Calculated properties

formula & space group & theory & remark & computed band gap [eV] & measured \\
\hline
AlCsTe2 & I4/mcm, No. 140 & HSE & - & 2.67 & - \\
K2Ta3Ru8In2Sn5 & P-4m2 & r2SCAN+rVV10 & - & 0.00 & - \\
CmBN2 & R-3c, No. 167 & r²SCAN & - & 2.61 & - \\
S5Sm2Zr & Pnma, No. 62 & r²SCAN & 4f levels left out & 1.41 & - \\
AlLi5Se2Si & P-3m1, No. 164 & HSE & - & 0.44 & - \\
Rb2V3O8 & P4bm & HSE & - & 2.94 & - \\
ordered Sn0.5Si0.5OF2 & Cmme, No. 67 & HSE & - & 5.41 & - \\
CaO4W & P2/c, No. 13 & HSE & - & 4.97 & - \\
Na3Li3BeS4 & P63mc & HSE & - & 4.50 & - \\
ordered Mg0.75Cd0.25Te & I-42m, No. 121 & HSE06+D3 & - & 3.00 & Mg0.75Cd0.25Te (alloy, F-43m): band gap 2.8 eV (film) \\
PtTeO3 & C2/m & HSE06+D3 & - & 2.27 & - \\
AlFHfO3 & Pc, No. 7 & HSE & - & 6.47 & - \\
LuO3Pr perovskite & - & HSE & 4f levels left out & 6.17 & - \\
B16N16O6Ti3 & P-3, No. 147 & HSE & - & 1.88 & - \\
Br3CoSn3 & P21/m, No. 11 & HSE & - & 0.00 & - \\
F2O4SbTa & Pnma, No. 62 & r2SCAN+rVV10 & - & 4.28 & - \\
Be3O4Pb & P-62c, No. 190 & HSE & - & 4.43 & - \\
ordered HgAl2Ge0.5Si0.5As4 & C2, No. 5 & G0W0 with spin-orbit coupling & - & 1.63 & - \\
O4Tl3V & P63, No. 173 & r²SCAN & - & 2.88 & - \\
BrGaO & Pca21, No. 29 & HSE06+D3 & - & 3.33 & - \\
Li2SnSe3 & Cmc21 & HSE & - & 2.52 & - \\
CuO2Pr & P63/mmc, No. 194 & HSE & 4f levels left out & 3.72 & - \\
CuNaO2 & C2/m, No. 12 & r2SCAN+U & - & 1.05 & - \\
Al22As40Be9Si9 & P2, No. 3 & HSE & - & 0.84 & - \\
LuPaO4 & P42/mmc & HSE & - & 4.19 & - \\
CuS2Ti & R3m, No. 160 & r2SCANh & - & 0.70 & - \\
Ba13Hg2Te13 & I4/mmm, No. 139 & DD-RSH-CAM with r2SCAN's spin-orbit coupling & - & 1.80 & - \\
OTeU & P4/nmm, No. 129 & HSE & - & 0.00 & band gap 0 eV (a metal, no gap) \\
Hf2Lu2O7 & C2/m, No. 12 & HSE & - & 5.26 & - \\
tetragonal chalcocite (Cu2S) & - & HSE06 with spin-orbit coupling & - & 1.73 & Cu2S (chalcocite, P21/c): band gap 1.2 eV (direct) \\
double perovskite Ca2MgO6W & - & DD-r2SCANH with spin-orbit coupling & - & 5.78 & - \\
Cr2HfO8 & P-1, No. 2 & r2SCAN+rVV10 & - & 2.24 & - \\